Simulation summary

orthorhombic W3GeSi5 (space group Imm2, #44), strained +2.25% in shear between [100] and [001] by DFT-LDA => theoretical Eg 0.00 eV
trigonal ordered Mg0.5Zn0.5O (space group P3m1, #156) by HSE06@PBE => theoretical Eg 3.49 eV [observed: Mg0.5Zn0.5O (alloy): band gap = 4.5 eV (film)]
tetragonal tungsten(IV) oxide (space group I4_1/amd, #141) by HSE06 hybrid DFT => theoretical Eg 0.00 eV
tetragonal lead titanium oxide by PBE0 => theoretical Eg 3.60 eV
monoclinic ordered In0.5Ga0.5N (space group Cm, #8), under uniaxial strain of -0.5% in the [010] direction by DFT (PBEsol) => theoretical Eg 0.28 eV [observed: In0.5Ga0.5N (alloy, wurtzite, P63mc): band gap = 1.75 eV (film, 295 K, optical absorption)]
orthorhombic LiCu2F5 (space group Cmcm, #63) by vdW-DF2 => theoretical Eg 0.00 eV
trigonal HfNb2N3 (space group P-3m1, #164), in the unit cell of TiNb2N3 by DFT (PBEsol) => theoretical Eg 0.00 eV
Ga4TeSe2S (space group P3m1) by GW (G₀W₀@PBE) => theoretical Eg 1.39 eV
monoclinic W2MoSi6 (space group C2/m, #12) by WC => theoretical Eg 0.00 eV
monoclinic MgVAsO6 (space group Cm, #8), pressurized to 3 GPa by HSE06 hybrid DFT => theoretical Eg 3.86 eV
orthorhombic TiV2NbO8 (space group Cmmm, #65) by DFT (PBE) => theoretical Eg 0.00 eV
monoclinic ordered Hf0.5Ti0.5Mo (space group P2/m, #10), pressurized to 1.5 GPa by DFT (PBEsol) => theoretical Eg 0.00 eV
K2TaNbO6 (space group Pm) by PBE0@PBE => theoretical Eg 4.46 eV [observed: KTa0.5Nb0.5O3 (alloy): band gap = 3.6 eV]
monoclinic BST 50/50 (space group Cm, #8), +1.5% (001) biaxial strain by r2SCAN meta-GGA => theoretical Eg 2.61 eV [observed: Ba0.5Sr0.5TiO3 (alloy, Pm-3m): optical gap = 3.2 eV (film, spin-coated at 8000 rpm on Si(100), annealed 850 C, reflectance Tauc plot)]
monoclinic Mg4HfZrO8 (space group C2/m, #12) by r²SCAN+rVV10 => theoretical Eg 4.57 eV
rhombohedral Na2TiMoO6 (space group R3, #146) by DFT (PBEsol) => theoretical Eg 2.04 eV
monoclinic BiSb3Se4Te2 (space group Pm, #6), -1.5% (001) biaxial strain by optB88-vdW => theoretical Eg 0.31 eV
orthorhombic HfZrTi2Si8 (space group Amm2, #38), +2% (001) biaxial strain by DFT (PBE) => theoretical Eg 0.00 eV
Li2H2SeO5 (space group P21), -2.4% uniaxial strain along [001], other dimensions held by DFT (PBEsol) => theoretical Eg 4.17 eV
trigonal HfSnS2Se2 (space group P3m1, #156), -3% (0001) biaxial strain by DFT (PBEsol) (remark: doubtful: the gap is so narrow that the bands may be crossed or inverted) => theoretical Eg 0.10 eV
HfSn3S5Se3 (space group Pm) by r²SCANh (remark: doubtful: the step to a band edge, which was taken from another method's bands, may not hold here) => theoretical Eg 0.54 eV
rhombohedral Cu4SnBi10 (space group R3m, #160) by HSE06 hybrid DFT => theoretical Eg 0.00 eV
rhombohedral ordered RuGe0.25Si0.75 (space group R3, #146) by DFT (PBE) => theoretical Eg 0.19 eV
rhombohedral Y2LuScO6 (space group R3, #146), ordered R3 structure with 54% unlike-atom pairs by HSEsol => theoretical Eg 6.09 eV
GeSb2SeTe3, 2D slab by PBE0@PBE => theoretical Eg 1.54 eV
cubic NaTaO3 (space group Pm-3m), +4.5% shear strain between [110] and [001] by PBE0@PBE => theoretical Eg 4.72 eV [observed: NaTaO3 (perovskite): band gap = 4.0 eV (undoped photocatalyst)]
cubic NiIn2 (space group Fm-3m, #225) by LAK => theoretical Eg 0.00 eV
Sn2S3Se (space group P3m1), at 1.5 GPa by r²SCAN+D3(BJ) => theoretical Eg 0.00 eV
rutile titania, under uniaxial strain of -1% in the [001] direction by HSE06 hybrid DFT => theoretical Eg 3.34 eV [observed: unstrained TiO2 (rutile, P42/mnm): band gap = 3.03 eV (bulk)]
tetragonal ordered Hg0.5Zn0.5F2 (space group I4_1/amd, #141) by HSE06@PBE => theoretical Eg 3.59 eV
rhombohedral Ag2Ge2O3 (space group R-3m, #166), pressurized to 1.5 GPa by DFT (PBEsol) => theoretical Eg 0.62 eV
rhombohedral Pb3Ge2Te5 (space group R-3m, #166), (10-10) biaxial strain, ε∥ = +2%, ε⊥ = 0 by DFT (PBEsol) => theoretical Eg 0.43 eV